Computed values

TPSS run on trigonal InAl2P2As (space group P3m1, trigonal) (remark: doubtful: it includes the strain energy of another functional's geometry) finished: formation energy = -0.42 eV/atom
GGA-PBEsol run on GaSc2N3 (space group Cmcm), Cmcm order with 67% unlike pairs finished: volume = 12.5 Å³/atom
HSE run on cubic Rb3CrH6 (space group Fm-3m, cubic) (remark: without LO-TO splitting) finished: highest zone-center phonon frequency = 1579 cm-1
TM run on Ga4Al3N3As4 (space group Imm2) (remark: doubtful: it includes the strain energy of another functional's geometry) finished: formation energy = -0.29 eV/atom
PET-OMat-S (machine-learned potential) run on monoclinic Pb2Hg3Se2Te3 (space group C2/m, monoclinic) finished: lowest optical phonon at the zone centre (negative if imaginary) = -34.73 cm⁻¹
HISS run on tetragonal TaCo4Si5 (space group P4/mmm, tetragonal), on the lattice of TaCo4Al5 finished: computed band gap = 0.00 eV
r²SCAN run on Ruddlesden-Popper Ba2SnO4 (space group I4/mmm, tetragonal), at 3 GPa finished: volume = 16.1 Å³/atom; vs experimental value: Ba2SnO4 (I4/mmm) at ambient pressure: volume = 16.17 Å³/atom (diffraction)
GGA-PBEsol run on Ca4Ni4AlCd (space group Pmmm), on the lattice of Ca4Pt4AlCd (remark: doubtful) finished: density of states within about 0.2 eV of the Fermi level = 0.531 states/eV per atom
v2-sregTM run on tetragonal Mg2Sn2STe3 (space group P4mm, tetragonal) finished: onset of strong absorption (10 per μm) = 1.058 eV, reflectance at 589 nm = 40.30 %, refractive index at 589 nm = 3.763, refractive index at 193 nm = 1.297, extinction coefficient at 193 nm = 2.161
PET-OMat-S (machine-learned potential) run on mawsonite Cu6Fe2SnS8, -1.5% biaxial strain in the (001) plane (remark: not the ground state) finished: energy relative to the unstrained cell = 2.123 meV/atom, mean in-plane stress, positive in tension = -1.302 GPa
GGA-PBEsol run on orthorhombic Co3Ga (space group Immm, orthorhombic) finished: density of states within about 0.2 eV of the Fermi level = 1.068 states/eV per atom, mean Fermi velocity = 2.524 10⁵ m/s, spin polarisation near the Fermi level = -63.73 %, largest spin moment on one atom = 1.555 μB
PBEsol+DMFT run on trigonal Ru2Ga2Ge (space group P-3m1, trigonal) finished: largest lasting moment of a d shell in the paramagnet = 0.059 μB, largest instantaneous moment of a d shell = 1.467 μB, mass enhancement of the quasiparticles = 1.129